DFT results

Q: What does DFT-HSE06 give for ScTe in P63/mmc (+0.8% biaxial strain parallel to (0001))?
A: The average DOS within approximately ±0.2 eV of the Fermi level is 0.426 states/eV per atom, the strain energy per atom is 0.789 meV atom⁻¹ and the direction-averaged in-plane stress σip (positive for tension) is 0.643 GPa.

Task: estimate the DFT (LDA) result for Ta2CN in P3m1 (-3% biaxial strain parallel to (0001)).
Answer: average DOS within approximately ±0.2 eV of the Fermi level 0.552 states/eV per atom and Fermi-surface average of vF 3.837 10⁵ m/s

Q: What does rSCAN give for LaIrAu in P-6m2?
A: The average DOS within approximately ±0.2 eV of the Fermi level is 0.974 states/eV per atom and the Fermi-surface average of vF is 2.683 10⁵ m/s.

Q: What does DFT-r2SCAN give for ordered GaP0.25Sb0.75 in R3m (using the Ga4PAs3 cell parameters)?
A: The average DOS within approximately ±0.2 eV of the Fermi level is 0.023 states/eV per atom.

Task: estimate the rev-vdW-DF2 result for Ti2VMoN4 in P-6m2.
Answer: average DOS within approximately ±0.2 eV of the Fermi level 0.579 states/eV per atom

Q: What does DFT-PBEsol give for Rh2NiAl in P4/mmm?
A: The average DOS within approximately ±0.2 eV of the Fermi level is 0.947 states/eV per atom, the Fermi-surface average of vF is 2.757 10⁵ m/s, the GH is 89.20 GPa, the isotropic Young's modulus in the Voigt–Reuss–Hill (VRH) scheme is 237.3 GPa, the elastic stiffness coefficient c11 is 399.9 GPa and the elastic stiffness coefficient c12 is 88.40 GPa.

Task: estimate the DFT-HSE06 result for LaZr3N4 in Pm-3m.
Answer: average DOS within approximately ±0.2 eV of the Fermi level 0.240 states/eV per atom

Task: estimate the DFT-PBEsol result for ordered GdCoSi2.5Ge0.5 in Amm2.
Answer: average DOS within approximately ±0.2 eV of the Fermi level 0.323 states/eV per atom, electron spin polarization in an energy window around EF -14.16 % and highest spin magnetic moment among all atomic sites 6.921 Bohr magnetons

Q: What does vdW-DF2 give for Mn3Ge in P63/mmc?
A: The average DOS within approximately ±0.2 eV of the Fermi level is 1.120 states/eV per atom, the electron spin polarization in an energy window around EF is 27.40 % and the highest spin magnetic moment among all atomic sites is 1.602 Bohr magnetons.
In experiments on Mn3Ge (P63/mmc), the ordered moment is 2.5 μB (for Mn, roughly, at 100 K, by neutron diffraction, on a powder).

Task: estimate the DFT-PBEsol result for IrPdCuGa in F-43m (+1% biaxial strain parallel to (001)).
Answer: average DOS within approximately ±0.2 eV of the Fermi level 0.352 states/eV per atom, Fermi-surface average of vF 5.643 10⁵ m/s, strain energy per atom 1.458 meV atom⁻¹ and direction-averaged in-plane stress σip (positive for tension) 1.857 GPa

Q: What does DFT-PBEsol give for TiPt2 in I4/mmm (using the HfPt2 cell parameters)?
A: The average DOS within approximately ±0.2 eV of the Fermi level is 0.861 states/eV per atom, the Fermi-surface average of vF is 2.659 10⁵ m/s, the free-carrier plasma energy averaged over all directions is 4.068 eV, the basal-plane Drude plasma energy ħω_p is 4.449 eV, the Drude plasma frequency for light polarized along c is 3.171 eV and the ρ × λ (directional average) is 12.89 10⁻¹⁶ Ω m².

Q: What does DFT-PBEsol give for Ta4Cr3 in P6/mmm?
A: The average DOS within approximately ±0.2 eV of the Fermi level is 0.778 states/eV per atom, the GH is 83.95 GPa, the isotropic Young's modulus in the Voigt–Reuss–Hill (VRH) scheme is 225.0 GPa, the elastic stiffness coefficient c11 is 357.4 GPa, the elastic stiffness coefficient c12 is 205.4 GPa and the elastic stiffness coefficient c13 is 148.2 GPa.

Task: estimate the DFT-PBEsol result for NbS in P-6m2.
Answer: average DOS within approximately ±0.2 eV of the Fermi level 0.603 states/eV per atom, Fermi-surface average of vF 5.788 10⁵ m/s, free-carrier plasma energy averaged over all directions 6.254 eV, basal-plane Drude plasma energy ħω_p 5.630 eV, Drude plasma frequency for light polarized along c 7.345 eV and ρ × λ (directional average) 7.899 10⁻¹⁶ Ω m²

Q: What does vdW-DF2 give for TaWMo2N4 in P-3m1 (at 12 GPa)?
A: The average DOS within approximately ±0.2 eV of the Fermi level is 0.328 states/eV per atom.

Task: estimate the DFT-HSE06 result for Pt3AuZn4 in P4/mmm.
Answer: average DOS within approximately ±0.2 eV of the Fermi level 0.208 states/eV per atom

Task: estimate the vdW-DF2 result for TiS in P-6m2.
Answer: average DOS within approximately ±0.2 eV of the Fermi level 0.265 states/eV per atom and Fermi-surface average of vF 1.955 10⁵ m/s